Crystal & Space group & Case & Theory & Remark & Highest-frequency Γ mode without LO–TO splitting [1/cm] & measured \\
\hline
indium oxide & C2/m & uniaxial [100] strain of +1.5% & PET-OMAD-S (machine-learned potential) & without LO-TO splitting & 610 & unstrained In2O3 (cubic bixbyite, Ia-3): highest zone-centre phonon 636.2 cm⁻¹ (single crystal, 10 K, Raman spectroscopy) \\